Simulation summary

Crystal, Symmetry, Functional, Volume [Å³/atom], experiment
PbPtF6, R-3m, SevenNet-l3i5 (machine-learned potential), 14.3, -
hexagonal Li3Sb, P63/mmc, DFT-r2SCAN, 19.7, volume 19.88 Å³/atom (diffraction)